Simulation summary

Formula	Space group	Case	Theory	Remark	Result	lab value
K2BaSiSe4	I-42m	-	SG4	without LO-TO splitting	maximum zone-center phonon frequency (no LO-TO splitting) 400 cm-1	-
Sr2SI2	R-3m	-	LDA	-	orientationally averaged effective hole mass (harmonic average) 0.538 mₑ; VRH shear modulus G 14.08 GPa; VRH-averaged elastic modulus E 35.76 GPa; elastic stiffness constant C11 52.03 GPa; elastic stiffness constant C12 15.12 GPa	-
ZrAu3	Pmmn	-	r2SCAN	-	lattice parameter a 4.841 Å; b 6.139 Å; lattice constant c 4.916 Å; theoretical density 15.51 g/cm3; average nearest-neighbor distance ⟨dNN⟩ 2.873 Å; shortest Au–X distance (X in the first shell) 2.867 Å	a = 4.802 Å (polycrystal, X-ray Rietveld refinement, on the paper's own axes)
NiPdSn2	P2_1/m	-	PET-OMat-S (machine-learned potential)	-	ΔEf -0.29 eV/atom	-
C20H10N2	P-1	1.5 GPa	r²SCAN+D4	doubtful: the cell isn't fully relaxed	orientationally averaged effective hole mass (harmonic average) 2.496 mₑ	-
SrAsH	R3m	-	PBEsol+D3	-	CBM effective mass 0.35 mₑ	-
FePt4Co4	I4/mmm	-	PET-OMat-S (machine-learned potential)	-	softest optical mode frequency at q = 0 (negative if unstable) 86.82 cm-1	-
CoFe7	Fm-3m	using the CoCu7 cell parameters	r2SCAN	-	theoretical band gap Eg 0.00 eV	-